DFT results

compound  space group  experiment  theory  remark  ΔE_f [eV per atom]
AgIn5Te8  C2  AgIn5Te8 (P-42m): formation enthalpy = -507 kJ/mol (at 298 K, by electromotive force measurements)  DFT-PBEsol  -  -0.3
In2PAs  Pm  -  MS2  doubtful: it includes the strain energy of another functional's geometry  -0.2
ordered In0.5Ga0.5Se  P-6m2, No. 187  -  PET-OMat-S+D3(BJ) (machine-learned potential)  -  -0.5
NaGaSeTe  R3m, No. 160  -  rev-vdW-DF2  doubtful: it includes the strain energy of another functional's geometry  -0.2
BaAl2TiO6  R32  -  DFT (r2SCAN)  doubtful: it includes the strain energy of another functional's geometry  -3.0
ordered Ta0.5Nb0.5W  P2/m, No. 10  -  DFT-PBEsol  -  -0.1
SnPSe3  P21/c, No. 14  -  PET-OMAD-S (machine-learned potential)  -  -0.3
RbVFeO6  Imma, No. 74  -  DFT (LDA)  -  -1.9
Ge5Si7  Pmm2, No. 25  -  DFT-PBEsol  -  0.0
MoCoNi  P3m1  -  PET-OMat-S (machine-learned potential)  -  0.2
Pd2LiAg3H4  Amm2, No. 38  -  DFT-PBE  doubtful: it includes the strain energy of another functional's geometry  0.0
Ti2CS2  I4/mmm, No. 139  -  r2SCAN+rVV10  -  -1.0
BaGeO2S  P4/mmm, No. 123  -  DFT-PBE  -  -1.4
InGaTe2  I4/mcm  -  DFT (LDA)  doubtful: it includes the strain energy of another functional's geometry  -0.2
LiAu6Cd  P4/mmm, No. 123  -  LAK  doubtful: it includes the strain energy of another functional's geometry  -0.1
FePtNi2  C2/m, No. 12  -  MACE-MPA-0 (machine-learned potential)  -  -0.1
MoNb2CN2  P-6m2, No. 187  -  SCAN  doubtful: it includes the strain energy of another functional's geometry  -0.8
GeSb2S2Te2  R3m, No. 160  -  rev-vdW-DF2  -  0.0
GaBAs2  P-4m2, No. 115  -  DFT-PBEsol  -  0.0
TaMoCN  Cm, No. 8  -  DFT (r2SCAN)  doubtful: it includes the strain energy of another functional's geometry  -0.7
BaSrZrSnO6  Pmmm  -  DFT-PBEsol  -  -2.9
WSiO4  I41md, No. 109  -  DFT-PBEsol  -  -2.2
ordered In0.125Ga0.875N  Cmm2, No. 35  -  DFT (LDA)  doubtful: it includes the strain energy of another functional's geometry  -0.4
NbBiI  P3m1, No. 156  -  PBE+D3(BJ)  -  -0.1